TaNiPt [Pbcm] was studied in r²SCAN, where its net moment equals 0.00 μB/atom.

La3Se4 [I-43d] was studied in r²SCAN, where its net moment equals 0.00 μB/atom.

Within r²SCAN, MnPt [Imma] is found to have an energy of formation of -0.74 eV/atom.

Li5SiP3 [Imm2] was studied in r²SCAN, where its energy of formation equals -0.70 eV/atom.

Within r²SCAN, Ca2YbTaO6 [P21/c] is found to have a volume of 12.8 Å³/atom.

Gd2Ir11B4 [C2/m] was studied in r²SCAN, where its density equals 17.32 g/cm³, its energy above competing phases equals 167 meV/atom, its cohesive energy equals 6.89 eV/atom and its states at Fermi level equals 0.56 per eV per atom.

Rb2CuPdCl5 [P4/mmm] was studied in r²SCAN, where its calculated least direct gap equals 0.68 eV.

MnCrF4 [I4/mcm] was studied in r²SCAN, where its net moment equals 0.17 μB/atom.

Within r2SCAN+U, Ta2Mo2O11 [R-3m] is found to have an energy of formation of -2.52 eV/atom.

AgTcCl6 [C2/c] was studied in r2SCAN+rVV10, where its density equals 3.86 g/cm³, its energy above competing phases equals -4 meV/atom, its cohesive energy equals 3.08 eV/atom and its states at Fermi level equals 0.27 per eV per atom.

Li2RhPb [F-43m] was studied in r²SCAN, where its volume equals 16.1 Å³/atom.

Within r²SCAN, BaMnH3 [Pm-3m] is found to have a density of 4.92 g/cm³, an energy above competing phases of 166 meV/atom, a cohesive energy of 2.73 eV/atom and a states at Fermi level of 0.63 per eV per atom.

Within r²SCAN, LiSc2NbC2 [R-3m] is found to have a density of 3.70 g/cm³, an energy above competing phases of 24 meV/atom and a states at Fermi level of 0.47 per eV per atom.

Within r2SCAN+rVV10, Ca2Y2Te5 [P-3m1] is found to have a net moment of 0.00 μB/atom.

Ag4PbHgO4 [C2] was studied in r2SCAN+rVV10, where its net moment equals 0.00 μB/atom.

La2NiMnO6 [P63/mmc] was studied in r2SCAN+rVV10, where its energy of formation equals -2.49 eV/atom.

FeTiO(PO4) [C2/m] was studied in r2SCAN+U, where its largest atomic moment equals 3.47 μB, its magnetisation equals 0.00 T and its lead of parallel spins over the best other order equals -10.5 meV per magnetic atom.

Within r2SCAN+rVV10, Rb2Pb2S3 [I213] is found to have a shear modulus of 2 GPa and a Young's modulus of 6 GPa.

RbNbF6 [Fm-3m] was studied in HSE06, where its calculated least direct gap equals 7.90 eV, its density equals 2.28 g/cm³ and its energy above competing phases equals -77 meV/atom.

Within PBE, ZnZrN2 [P21/c] is found to have a net moment of 0.00 μB/atom.

Within r2SCAN+rVV10, Sr2SbI [R3m] is found to have a volume of 40.2 Å³/atom.

Within r2SCAN+rVV10, tetragonal Ag2HgI4 is found to have a calculated band gap of 1.54 eV. As measured, Ag2HgI4 (I-4) has a band gap of 2.45 eV (nanostructure, diffuse reflectance).

VMnSb [P-62m] was studied in r²SCAN, where its largest atomic moment equals 3.80 μB, its magnetisation equals 0.20 T, its size of the spin polarisation at Fermi level equals 94 % and its lead of parallel spins over the best other order equals -182 meV per magnetic atom.

Within r2SCAN+rVV10, As2O3 [Fdd2] is found to have a density of 3.96 g/cm³ and a cohesive energy of 4.18 eV/atom. Measurements on As2O3 (arsenolite, Fd-3m) find a cohesive energy of 4.1007 eV per atom (0 K). Measurements on As2O3 (phase not stated) find a density of 3.865 g/cm³ (289 K, specific gravity 60/60 F).

Within PBE, MgZrAu2 [Fm-3m] is found to have an energy of formation of -0.62 eV/atom.

Within r²SCAN, double perovskite Ba2EuBiO6 [C2/m] is found to have a volume of 16.3 Å³/atom.

Ca3NH [P3m1] was studied in r²SCAN, where its energy of formation equals -0.68 eV/atom.

Within PBE, FeCoPt2 [P4/mmm] is found to have a density of 15.21 g/cm³, an energy above competing phases of -6 meV/atom, a cohesive energy of 5.44 eV/atom and a states at Fermi level of 0.75 per eV per atom.

Within PBE, Ti3Ta2Al12Si3 [I4/mmm] is found to have a net moment of 0.00 μB/atom.

Within HSE06, Ra2BaWO6 [C2/m] is found to have a calculated least direct gap of 4.25 eV.

ordered Cs0.5Rb0.5Au [R-3m] was studied in PBE, where its density equals 5.28 g/cm³ and its cohesive energy equals 2.18 eV/atom.

SrNi4Cu [P-6m2] (double counting: fixed, kelvin: 600) was studied in PBEsol+DMFT at 600 K with a fixed double counting, paramagnetic, where its paramagnet's gap by DMFT equals 0.0 eV, its mass enhancement by DMFT equals 1.9, its electronic heat capacity coefficient γ by DMFT, per formula unit equals 50.4 mJ/(mol K²), its paramagnet's largest lasting local moment along one axis by DMFT equals 0.3 μB and its largest instantaneous local moment along one axis by DMFT equals 0.99 μB.